When Cu<sub>2</sub>ZnSiTeSe<sub>3</sub> (Cm) is calculated with r2SCAN+rVV10, the highest AO figure of merit for longitudinal acoustic waves is 36.38 10⁻¹⁵ s³/kg, the maximum Brillouin figure of merit n⁷p²/(ρv) is 325.8 10⁻⁹ m² s/kg, the pressure derivative of the average refractive index (dn/dP) is -10.81 10⁻³ per GPa and the max. stress optical coefficient (SOC) is 41.8 per TPa.

When chalcopyrite CdSiAs2 (I-42d) is calculated with evGW0, the calculated band-gap energy is 1.55 eV. In experiments on it, the band gap is 1.6 eV.

When Ag2CdSiTe4 (I-4) is calculated with DFT (r2SCAN), the K<sub>0</sub> is 44 GPa.

We ran r2SCAN+rVV10 on BaFeF4 (Cmc21) and found that its K<sub>0</sub> is 62 GPa.

When Zr<sub>3</sub>O<sub>3</sub>N<sub>2</sub> (Cmcm) is calculated with r2SCAN+rVV10, the heat of formation is -2.87 eV per atom.

We ran DFT (r2SCAN) on the (001) facet of Sc-Pt-Al compound Sc<sub>2</sub>Pt<sub>4</sub>Al<sub>3</sub> (Cmce) and found that its surface energy σ is 1.70 J/m^2.

When Ta<sub>6</sub>C<sub>3</sub>N (R3) is calculated with DFT (r2SCAN), the heat of formation is -0.76 eV per atom.

We ran AMSET without the carriers' screening of phonons (r2SCAN's bands fitted to HSE06's, with spin-orbit coupling) on the barium silver selenide BaAg<sub>4</sub>Se<sub>3</sub> (Cmcm) and found that its fraction of hole scattering due to polar phonons in the pure crystal at 600 K is 99 %, its AMSET peak σS² along the most favorable axis divided by σS² along the least favorable axis at equal p-type doping and 600 K is 7.9, its AMSET best-axis power factor S²σ at optimal hole doping at 600 K is 8.4 μW/(cm K²), its electrical conductivity σ computed with AMSET for 10¹⁹ cm⁻³ hole doping at 600 K is 25 S/cm and its μ<sub>p</sub> from AMSET at 600 K and 10¹⁹ holes/cm³ is 16 cm²/(V s).

We ran r2SCAN+U on the copper magnesium vanadium oxide CuMg<sub>2</sub>V<sub>2</sub>O<sub>8</sub> (P2<sub>1</sub>/c) (remark: without scattering by spins) and found that its lattice thermal conductivity along the a axis at 300 K from the Boltzmann transport equation with r2SCAN+U is 7.07 W/m·K, its lattice thermal conductivity along the b axis at 300 K (BTE, r2SCAN+U) is 7.18 W/m·K, its r²SCAN+U Boltzmann transport lattice thermal conductivity κ<sub>lat</sub> along [001] at 300 K is 5.99 W/m·K, its phonon thermal conductivity κ<sub>ph</sub> in the direction where it is highest, from the Boltzmann equation with r2SCAN+U at 300 K is 7.18 W/m·K and its κ<sub>l</sub>,avg (300 K, isotopically pure, BTE, r²SCAN+U) is 6.61 W/m·K.

When the strontium calcium yttrium oxide SrCa<sub>2</sub>Y<sub>6</sub>O<sub>12</sub> (P-6) is calculated with DFT (r2SCAN), the calculated band-gap energy is 3.93 eV.

We ran DFT (r2SCAN) on the (11-28) facet of strontium cadmium silicide Sr<sub>4</sub>Cd<sub>3</sub>Si<sub>5</sub> (P-6m2) and found that its work function is 3.54 eV.

We ran r2SCAN+U on the cerium cadmium vanadium oxide CeCdV<sub>2</sub>O<sub>8</sub> (I-4m2) and found that its shear modulus is 38 GPa and its Young's modulus (Y) is 103 GPa.

When Cu2BeGeS4 (I-42m) is calculated with derived from AMSET without the carriers' screening of phonons (r2SCAN's bands fitted to HSE06's, with spin-orbit coupling), and from the phonons' Boltzmann equation (r2SCAN), the peak p-type ZT at 600 K with the lattice thermal conductivity scaled from 300 K is 0.219.

When Cd<sub>2</sub>GeSiP<sub>4</sub> (I-4) is calculated with AMSET without the carriers' screening of phonons (r2SCAN's bands fitted to HSE06's, with spin-orbit coupling), the fraction of hole scattering due to polar phonons in the pure crystal at 600 K is 93 %, the AMSET peak σS² along the most favorable axis divided by σS² along the least favorable axis at equal p-type doping and 600 K is 1.0, the AMSET best-axis power factor S²σ at optimal hole doping at 600 K is 29.5 μW/(cm K²), the electrical conductivity σ computed with AMSET for 10¹⁹ cm⁻³ hole doping at 600 K is 64 S/cm and the μ<sub>p</sub> from AMSET at 600 K and 10¹⁹ holes/cm³ is 40 cm²/(V s).

We ran DFT (r2SCAN) on AcPt3 (P63/mmc) and found that its signed spin polarisation of the current (majority +, minority −) is 0.00 %, its smallest principal value of the plasma frequency tensor is 2.87 eV, its ω<sub>p</sub> (maximum over directions) is 2.87 eV, its ρλ product is 21.2 10⁻¹⁶ Ω m², its product of bulk resistivity and mean free path along the most favourable axis is 21.2 10⁻¹⁶ Ω m² and its highest ρλ among the transport axes is 21.4 10⁻¹⁶ Ω m².

We ran DFT (r2SCAN) on the (010) facet of tantalum niobium carbide TaNb<sub>2</sub>C<sub>2</sub> (C2/c) and found that its surface energy σ is 2.96 J/m^2.

When MnGaO3F (Imma) is calculated with r2SCAN+U+rVV10, the maximum magnetic moment on an individual atom is 2.52 μB, the saturation magnetization is 0.00 T and the magnetic energy difference ΔE = E<sub>other</sub> − E<sub>FM</sub> (lowest-energy other order) is -3 meV per magnetic atom.

We ran DFT (r2SCAN) on the aluminum titanium vanadium nitride AlTi<sub>2</sub>V<sub>2</sub>N<sub>3</sub> (P6<sub>3</sub>/mmc) and found that its integrated solar absorptance A<sub>sol</sub> of an optically flat surface is 41 %, its visible light transmittance of a film 10 nm thick is 17 %, its LSPR quality factor −ε′/ε″ (λ = 633 nm) is 0.00, its reflectance at 633 nm is 61 %, its imaginary part of the interband dielectric function averaged over 800–2500 nm is 34.6 and its average C<sub>abs</sub>/V of a small sphere in water (λ = 700–1350 nm) is 3.28 μm² per μm³.

When the titanium tungsten boride TiWB (Cmcm) is calculated with DFT (r2SCAN), the K<sub>0</sub> is 251 GPa.

When Bi<sub>2</sub>Ge<sub>3</sub>S<sub>6</sub> (R3m) is calculated with r2SCAN+rVV10, the heat of formation is -0.24 eV per atom.

When Mg3ZnO4 (Pm-3m) is calculated with DFT (r2SCAN), the K<sub>0</sub> is 173 GPa.

When the (001) facet of Cu<sub>2</sub>In<sub>2</sub>Te<sub>3</sub>S (C2) is calculated with r2SCAN+rVV10, the surface energy σ is 0.57 J/m^2.

We ran DFT (r2SCAN) on the Ba-Ga-Bi compound BaGaBi<sub>2</sub> (I4/mmm) and found that its V/N is 33.8 Å3/atom.

When the lithium barium thorium sulfide Li<sub>2</sub>Ba<sub>2</sub>ThS<sub>5</sub> (C2/m) is calculated with r2SCAN+rVV10, the shear modulus is 25 GPa and the Young's modulus (Y) is 64 GPa.

We ran AMSET without the carriers' screening of phonons (r2SCAN's bands fitted to HSE06's, with spin-orbit coupling) on Ba2ZnSe3 (Pnma) and found that its fraction of electron scattering due to polar phonons in the pure crystal at 900 K is 97 %, its AMSET peak σS² along the most favourable axis divided by σS² along the least favourable axis at equal n-type doping and 900 K is 47.2, its peak n-type thermoelectric power factor S²σ at 900 K along the most favorable axis, from AMSET is 11.9 μW/(cm K²), its σ (AMSET, n<sub>e</sub> = 10¹⁹ cm⁻³, T = 900 K) is 12 S/cm and its electron mobility at n = 10¹⁹ cm⁻³ and 900 K (AMSET) is 8 cm²/(V s).

When Na2USe3 (C2/m, monoclinic) is calculated with r2SCAN+U, the shear modulus is 20 GPa and the Young's modulus (Y) is 51 GPa.

We ran DFT (r2SCAN) on the manganese iron phosphide MnFeP<sub>2</sub> (Pmc2<sub>1</sub>) and found that its heat of formation is -0.50 eV per atom.

We ran DFT (r2SCAN) on the holmium gallium silicide Ho<sub>2</sub>Ga<sub>3</sub>Si (Pmm2) and found that its relative spread of the superconducting gap over the Fermi surface (r2SCAN, with any SOC correction) is 35 %, its clean-limit London penetration depth (r2SCAN, with any spin-orbit correction) is 60 nm, its r2SCAN superconducting coherence length in the clean limit, including any spin-orbit correction is 428 nm, its λ × mean-squared phonon energy from r2SCAN (SOC correction included, if any) is 112 meV² and its α²F-weighted log-average phonon energy from r2SCAN, including any correction for SOC is 7.7 meV.

When CuPt-ordered In<sub>0.5</sub>Ga<sub>0.5</sub>P is calculated with DFT (r2SCAN), the r2SCAN Boltzmann-transport lattice thermal conductivity κ<sub>l</sub> along the best-conducting direction at 300 K is 45.74 W/m·K and the increase in κ<sub>L</sub> from natural abundance to isotopically pure at 300 K in r2SCAN is 2.7 %.

We ran DFT (r2SCAN) on Mn<sub>3</sub>GeC (Pm-3m) and found that its ρ<sub>calc</sub> is 7.76 g/cm3 and its cohesive energy E<sub>c</sub> is 4.09 eV per atom.

We ran DFT (r2SCAN) on ordered Mg<sub>0.4</sub>Cd<sub>0.6</sub>Se (Cmc2<sub>1</sub>) and found that its K<sub>0</sub> is 50 GPa.

We ran DFT (r2SCAN) on beta-FeB (Pnma) and found that its RMS Fermi velocity v<sub>F</sub>,rms is 2.72 10⁵ m/s, its plasma frequency ω<sub>p</sub> along a is 2.26 eV, its unscreened plasma frequency along b is 3.38 eV and its unscreened plasma frequency along c is 3.69 eV.